Computed values

Mo4Se7Te (space group Pm)
functional: GW (G₀W₀@PBE)
theoretical direct band gap: 1.176 eV

monoclinic HgCd5Se6 (space group Cm)
functional: DFT-PBEsol
theoretical direct band gap: 0.234 eV

SrTiN2 (space group P4/nmm), at 20 GPa
functional: DFT-PBEsol
theoretical direct band gap: 0.509 eV
measured: SrTiN2 (P4/nmm) at ambient pressure: band gap = 1.63 eV (polycrystal, optical absorption edge)

Hf2ZrO6 (space group I4/mmm), at 12 GPa
functional: HSE06@PBE
theoretical direct band gap: 5.638 eV

tetragonal YOCl (space group P4/nmm), +3.38% shear strain between [001] and [100]
functional: DFT-HSE06
theoretical direct band gap: 6.540 eV

orthorhombic boron nitride (BN) (space group Fmm2)
functional: DFT-PBE
theoretical direct band gap: 4.497 eV
measured: BN (hexagonal (layered), P63/mmc): smallest direct gap = 6.42 eV (film, 300 K, photocurrent excitation spectroscopy)

tetragonal HfGe3O8 (space group P-42m)
functional: DFT-PBEsol
theoretical direct band gap: 1.782 eV

phenacite-type germanium nitride, started as P63
functional: PBE0
theoretical direct band gap: 3.980 eV

trigonal SnHfS3Se (space group P3m1)
functional: r2SCAN0
theoretical direct band gap: 3.249 eV

trigonal Cd2SrAs2 (space group P-3m1), on the lattice of SrCu2As2
functional: DFT-HSE06
theoretical direct band gap: 0.957 eV

cubic Bi2CaO4 (space group Fd-3m)
functional: PBE0@PBE
theoretical direct band gap: 3.496 eV

tetragonal Zn2CdS2Se (space group I-4m2), +2% uniaxial strain along [100], other dimensions held
functional: DFT-HSE06
theoretical direct band gap: 2.380 eV

tetragonal lithium hydroxide (LiOH) (space group P4/nmm)
functional: GW (G₀W₀@PBE)
theoretical direct band gap: 7.464 eV

cubic RbCsTeI6 (space group F-43m), +3% uniaxial strain along [001]
functional: DFT-PBE
theoretical direct band gap: 1.625 eV

rhombohedral GaScO3 (space group R32)
functional: DFT (LDA)
theoretical direct band gap: 3.650 eV

NaLiTaNbO6 (space group R3)
functional: HSE06@PBE
theoretical direct band gap: 5.083 eV